First-principles data

Crystal & Space group & System & Method & Remark & Result & experimental value \\
\hline
Al2RuVO6 & R32 & - & r²SCAN+U & - & mass density 5.38 g/cm3; formation energy ΔE_cp relative to the most competing phases 54 meV/atom; D(E_F) 0.20 per eV per atom & - \\
CoRu2S6 & Pca21 & - & r²SCAN+rVV10 & - & enthalpy of formation -0.66 eV/atom & - \\
InSb & Pa-3 & - & r²SCAN+rVV10 & - & incompressibility 46 GPa & InSb (F-43m): bulk modulus = 46.6 GPa (300 K, from measured elastic constants) \\
MnCoIr2 & P4/mmm & - & DFT (r2SCAN) & - & enthalpy of formation -0.22 eV/atom & - \\
CuSnOF7 & P-1 & - & r²SCAN+rVV10 & - & enthalpy of formation -1.99 eV/atom & - \\
TiAgAu2P5 & Pm & - & r²SCAN+rVV10 & - & mean atomic volume 17.2 Å^3/atom & - \\
CoSiTe4 & P1 & - & r²SCAN+rVV10 & the magnetic order is undecided & maximum local moment m_max 0.61 μ_B; saturation magnetic polarisation J_s 0.01 T; magnitude of the spin polarisation P at the Fermi energy 11 %; E(lowest non-FM order) − E(FM) 0.0 meV per magnetic atom & - \\
Y3AcAu4Sn4 & P-43m & - & hybrid DFT (HSE06) & - & theoretical energy band gap 0.22 eV & - \\
TaN & C2/m & spin-restricted & DFT (r2SCAN) & - & mass density 14.22 g/cm3; cohesive energy per atom 7.59 eV/atom; D(E_F) 0.298 per eV per atom & TaN (hexagonal): density = 14.34 g/cm³ (X-ray); TaN (hexagonal, P-62m): cohesive energy = 7.8 eV per atom (atomization enthalpy at 298 K, thermochemical cycle) \\
NbMoSn2 & Pmma & - & DFT (r2SCAN) & - & mass density 6.95 g/cm3; formation energy ΔE_cp relative to the most competing phases 63 meV/atom; cohesive energy per atom 4.68 eV/atom; D(E_F) 0.39 per eV per atom & - \\
CeReRuB6 & Imm2 & - & DFT (r2SCAN) & - & incompressibility 264 GPa & - \\
La3Th4Ga3 & P-1 & - & DFT (r2SCAN) & - & mean atomic volume 29.7 Å^3/atom & - \\
Ga2TiO2 & Cm & - & DFT (r2SCAN) & - & enthalpy of formation -1.89 eV/atom & - \\
Ag2CuO(SeO3) & P-1 & - & r²SCAN+rVV10 & - & mean atomic volume 13.3 Å^3/atom & - \\
Zr2Fe17 & P63/mmc & - & DFT (r2SCAN) & - & enthalpy of formation -0.02 eV/atom & - \\
TiAlAs2 & P3m1 & - & r²SCAN+rVV10 & - & maximum local moment m_max 1.01 μ_B; saturation magnetic polarisation J_s 0.00 T; magnitude of the spin polarisation P at the Fermi energy 0.00 %; E(lowest non-FM order) − E(FM) -30 meV per magnetic atom & - \\